Computed values

When Li3Al2 (space group R-3m) is calculated with RPBE, the density of states within about 0.2 eV of the Fermi level is 0.200 states/eV per atom.

We ran LDA on SrSi2 (space group R-3m) and found that its volume is 23.0 Å³ per atom. As measured, SrSi2 (P4332) has a volume of 23.04 Å³/atom (diffraction).

When β-SnS (space group Cmcm) (under uniaxial strain of -1.2% in the [001] direction) is calculated with LDA, the energy relative to the unstrained cell is 0.761 meV/atom and the uniaxial stress, positive in tension is -0.855 GPa.

When ordered Mg0.5Zn0.5O (space group Ima2) is calculated with mBJ, the hole mass (harmonic mean over directions) is 1.361 m_e.

When WMoO6 (space group P4mm) is calculated with HSE06@PBE, the theoretical smallest direct gap is 1.819 eV.

When Nb4NiP (space group P4/mcc) is calculated with GGA-PBE, the formation energy is -0.45 eV per atom.

When a sheet of Hf2Sn2TeS3Se4 is calculated with HSE06@PBE, the theoretical smallest direct gap is 0.504 eV.

When Na2LiSbO4 (space group P-6m2) (biaxially strained by +0.5% in the (0001) plane) is calculated with MACE-MPA-0 (machine-learned potential) (remark: without LO-TO splitting), the highest zone-center phonon is 786 cm⁻¹.

We ran PET-MAD-S 1.6 (machine-learned potential) on perovskite SrTaNO2 (space group I4/mcm) (biaxially strained by -1.2% in the (001) plane) and found that its energy relative to the unstrained cell is 4.148 meV/atom and its mean in-plane stress, positive in tension is -4.364 GPa.

When Co2Si5 (space group P4/mmm) is calculated with GGA-PBE, the density of states within about 0.4 eV of the Fermi level is 0.454 states/eV per atom, the spin polarisation near the Fermi level is -24.73 % and the largest spin moment on one atom is 0.516 μB.

When TiO2 (space group Fd-3m) is calculated with rigid-ion Morse (force field), the volume is 23.3 Å³ per atom. Experiment gives TiO2 (P42/mnm) a volume of 10.41 Å³/atom (diffraction).

When cubic perovskite SnHfO3 (at 3 GPa) is calculated with GGA-PBE, the hole mass (harmonic mean over directions) is 0.388 m_e.

We ran GGA-PBEsol on ordered CoGe0.125Si0.875 (space group Pm) and found that its density of states within about 0.4 eV of the Fermi level is 0.601 states/eV per atom and its largest spin moment on one atom is 0.000 μB.

When RhCo (space group P-6m2) (biaxially strained by +1% in the (0001) plane) is calculated with LDA (remark: doubtful), the volume is 12.0 Å³ per atom.

We ran GW (G0W0 from PBE) on B3 AlSb (biaxially strained by +3% in the (110) plane) and found that its theoretical smallest direct gap is 1.401 eV. Experimentally, unstrained AlSb (zincblende, F-43m) has a smallest direct gap of 2.22 eV.

We ran PBE0@PBE on InGa2N3 (space group P3m1) and found that its theoretical band gap is 2.32 eV.

When Ge2Sb4Se3Te5 (space group R3m) (biaxially strained by +0.75% in the (0001) plane) is calculated with rev-vdW-DF2, the lattice constant a is 4.219 Å, the lattice constant c is 79.82 Å, the density is 6.102 g/cm³, the mean distance to the nearest neighbour is 2.926 Å, the shortest distance from Ge to its first shell of neighbours is 2.721 Å and the longest distance from Ge to its first shell of neighbours is 2.839 Å.

We ran GGA-PBEsol on ordered In0.75Ga0.25Te (space group I422) and found that its formation energy is -0.21 eV per atom.

When HfSnP2I2 (space group Pm) (-1% biaxial strain in the (100) plane) is calculated with PBE+D3(BJ), the longest distance from P to its first shell of neighbours is 2.624 Å and the strain normal to the (100) plane is 0.810 %.

We ran GGA-PBE on PbCaTi2O6 (space group I-42m) (same cell size and shape as PbCaHf2O6) (remark: doubtful) and found that its electron effective mass is 0.88 electron masses.

When YSc2In2N5 (space group R-3m) (under uniaxial strain of +2% in the [1-100] direction) is calculated with GGA-PBEsol, the lattice constant a is 3.342 Å, the lattice constant c is 39.19 Å, the density is 6.368 g/cm³, the mean distance to the nearest neighbour is 2.294 Å, the shortest distance from Y to its first shell of neighbours is 2.345 Å and the longest distance from Y to its first shell of neighbours is 2.368 Å.

When CdCu3O4 (space group Pm) is calculated with GGA-PBE, the formation energy is -0.51 eV per atom.

We ran GGA-PBEsol on Ni4AgCuSn2 (space group R-3m) (under uniaxial strain of +2.25% in the [0001] direction) and found that its mean transverse strain is -0.605 %.

When hcp Ta is calculated with GGA-PBE, the volume is 18.7 Å³ per atom. In experiments on Ta (P-421m), the volume is 18.34 Å³/atom (diffraction).

When ZnIn2Se4 (space group Aem2) (biaxially strained by -1.2% in the (001) plane) is calculated with GGA-PBEsol, the energy relative to the unstrained cell is 1.352 meV/atom and the mean in-plane stress, positive in tension is -0.654 GPa.

When Mn2GaAlGe2 (space group P4mm) is calculated with MACE-MPA-0 (machine-learned potential), the lowest optical phonon at the zone centre (negative if imaginary) is 106.7 cm⁻¹.

We ran GGA-PBEsol on hexagonal Ag2O (under uniaxial strain of +2% in the [11-20] direction) and found that its volume is 13.9 Å³ per atom. In experiments on unstrained Ag2O (Pn-3m), the volume is 17.50 Å³/atom (diffraction).

We ran LDA on InScZnO4 (space group R3m) (remark: without LO-TO splitting) and found that its highest zone-center phonon is 643 cm⁻¹.

We ran MACE-MPA-0 (machine-learned potential) on BaSrZr2O6 (space group Amm2) (-1.5% biaxial strain in the (001) plane) and found that its energy relative to the unstrained cell is 6.193 meV/atom and its mean in-plane stress, positive in tension is -4.465 GPa.

When CoZnTe2 (space group P-4m2) is calculated with HSE, the magnetic moment is 0.00 μB per atom.

We ran GGA-PBE on fcc Co and found that its density of states within about 0.2 eV of the Fermi level is 1.126 states/eV per atom, its mean Fermi velocity is 3.829 10⁵ m/s, its spin polarisation near the Fermi level is -73.61 % and its largest spin moment on one atom is 1.694 μB. Measurements on Co (cubic close-packed (fcc), nanocrystalline, Fm-3m) find an ordered moment of 1.8 μB (film, 21.6 nm, for Co, 300 K, SQUID magnetometry).

We ran GGA-PBE on rock-salt LaP (space group Fm-3m) (biaxially strained by +2.4% in the (001) plane) and found that its density is 4.890 g/cm³, its mean distance to the nearest neighbour is 3.003 Å, its shortest distance from P to its first shell of neighbours is 3.003 Å, its longest distance from P to its first shell of neighbours is 3.099 Å and its strain normal to the (001) plane is -0.796 %. In the lab, unstrained LaP (cubic, Fm-3m) shows a density of 5.18 g/cm³ (theoretical density).